First-principles data

## ZrRhBi in F-43m, under biaxial strain of -1% in the (001) plane
SCAN results
mean atomic volume: 21.3 Å³ per atom

## Hf₂ZrSe₂Te₄ in P3m1, uniaxially strained by +1.6% along [11-20]
rVV10 results
mean atomic volume: 29.8 Å³ per atom

## SnSi₃ in Imm2, uniaxially strained by +1.6% along [001]
mBEEF results
mean atomic volume: 23.4 Å³ per atom

## Ni₃Ga₂Al in P4/mmm
PET-OMat-S (machine-learned potential) results
mean atomic volume: 12.2 Å³ per atom

## Mg₅Sc₃ in I4/mmm
GGA-PBEsol results
mean atomic volume: 22.4 Å³ per atom

## Fr₂AsOCl₄F in I4mm
GGA-PBEsol results
mean atomic volume: 28.5 Å³ per atom

## IrGa in Pnma
HSE results
mean atomic volume: 14.8 Å³ per atom
observed: IrGa (Pm-3m): volume 13.55 Å³/atom (diffraction)

## delta-gallium selenide in P6₃mc, uniaxially strained by +1% along [11-20]
r²SCAN+D3(BJ) results
mean atomic volume: 24.7 Å³ per atom
observed: unstrained GaSe (P63mc): volume 24.41 Å³/atom (diffraction)

## TiSiC2 in P3m1, at 12 GPa
N12 results
mean atomic volume: 10.4 Å³ per atom

## sodium diselenide in Immm
PET-MAD-S 1.6 (machine-learned potential) results
mean atomic volume: 25.5 Å³ per atom

## Rb₂RuClBr₅ in I4mm
PET-OMat-S (machine-learned potential) results
mean atomic volume: 33.4 Å³ per atom

## HfTaNi₄Si₄ in Cmmm
HSEsol results
mean atomic volume: 12.7 Å³ per atom